First-principles data

At the rVV10 level, PrNi (Cmcm) shows a formation energy per atom of -0.31 eV/atom. When it is measured, the formation enthalpy is -56.2 kJ/mol (298 K, high temperature calorimetry). At the revPBE level, alpha-BaZn2As2 shows a length of lattice vector a of 10.234 Å, a length of lattice vector b of 4.319 Å and a c-axis lattice parameter of 11.051 Å. In the lab, it shows a = 10.01, b = 4.246, c = 10.91 Å (diffraction, on the paper's own axes). At the optB88-vdW level, orthorhombic zinc germanium nitride shows an average volume per atom of 11.7 A^3/atom. Experimentally, it has a volume of 11.40 Å³/atom (diffraction). According to BEEF-vdW, orthorhombic lanthanum gallate has a formation energy per atom of -2.68 eV/atom. According to optB88-vdW, GdNi (Cmcm) has a length of lattice vector a of 3.734 Å, a length of lattice vector b of 10.291 Å and a c-axis lattice parameter of 4.217 Å. Measurements on GdNi (Cmcm) find a = 3.778, b = 10.365, c = 4.221 Å (diffraction, on the paper's own axes). At the LAK level, Cs2In2(Te4O10)(TeO3)2 (P-1) shows a formation energy per atom of -1.48 eV/atom. At the DFT (PBE) level, half-Heusler YNiSb shows an average volume per atom of 21.5 A^3/atom. In the lab, YNiSb (F-43m) shows a volume of 20.96 Å³/atom (diffraction). According to AFQMC, under hydrostatic pressure, fluorite cadmium fluoride (Fm-3m) (at the r2SCAN geometry) (remark: in a supercell of 6 atoms, carried to the infinite crystal by the RPA) has a bulk modulus B0 of 119 GPa. In experiments on CdF2 (Fm-3m), the bulk modulus is 105.4 GPa (adiabatic). According to revPBE, CePt (Cmcm) has a spin moment per Ce atom of 0.59 μ_B. At the revPBE level, chalcopyrite ZnSiP2 (I-42d) shows a theoretical electronic band gap of 1.45 eV. When it is measured, the band gap is 2.1 eV (chalcopyrite). According to HSE06+D3, Ba2ZnV2O8 (P2_1/c) has a length of lattice vector a of 7.818 Å, a length of lattice vector b of 16.019 Å, a c-axis lattice parameter of 6.120 Å and a unit-cell angle β of 90.43 degrees. According to PBE0, CaTaO2N (calcium tantalum oxynitride) (Pmc2_1) has a theoretical minimum direct band gap of 3.56 eV. As measured, CaTaO2N (perovskite, Pnma) has an optical gap of 2.4 eV (powder, 298 K, diffuse reflectance onset). At the r²SCAN+D4 level, CsCl-type LaMg shows a formation energy per atom of -0.14 eV/atom. Experiment gives LaMg (Pm-3m) a formation enthalpy of -24.3 kJ/mol (β-brass type, 292 K). At the rev-vdW-DF2 level, EuSe2 (europium diselenide) (I4/mcm) (remark: in its own antiferromagnetic order) shows a magnetic moment per atom of 0.00 μB/atom. In experiments on EuSe2 (I4/mcm), the saturation moment per atom is 2.333 μB (tetragonal, single crystal, in a saturating field, 2 K, isothermal magnetisation). According to vdW-DF-cx, Si2ON2 (disilicon dinitride oxide) (Cmc2_1) has a bulk modulus B0 of 111 GPa. According to PBE0, rock-salt cobalt(II) oxide (Fm-3m) has a spin moment per Co atom of 2.61 μ_B. In experiments on it, the ordered moment is 3.8 μB (for Co, bulk). At the r²SCAN+D3 level, rock-salt lithium bromide shows a static dielectric constant ε0 of 12.2. In experiments on it, the static permittivity is 13.2 (table mostly at 300 K). At the DFT (LDA) level, Pd2MnSn (Fm-3m) shows an average volume per atom of 15.3 A^3/atom. In experiments on it, the volume is 16.25 Å³/atom (diffraction). At the HSEsol level, stannite-type copper cobalt tin sulfide (remark: without LO-TO splitting) shows a highest-frequency Γ mode without LO–TO splitting of 366 1/cm. According to B3LYP, rock-salt lanthanum antimonide has a theoretical minimum direct band gap of 1.06 eV. According to r²SCAN+rVV10, Nd2Zr2O7 (Fd-3m) (remark: without LO-TO splitting) has a highest-frequency Γ mode without LO–TO splitting of 758 1/cm. According to r²SCAN0, hexagonal cadmium sulfide (geometry: r2SCAN-rVV10) has a theoretical minimum direct band gap of 3.15 eV. In experiments on CdS (P63mc), the band gap is 2.42 eV (hexagonal). At the DFT (r2SCAN) level, jacobsite (manganese ferrite) shows a C33 of 226 GPa, a C44 of 81.6 GPa and a C66 of 81.6 GPa. According to r²SCAN+rVV10, DyVO4 (dysprosium vanadate) (I4_1/amd) (remark: 4f levels left out) has a theoretical minimum direct band gap of 3.33 eV. In experiments on it, the band gap is 3.72 eV (powder, diffuse reflectance).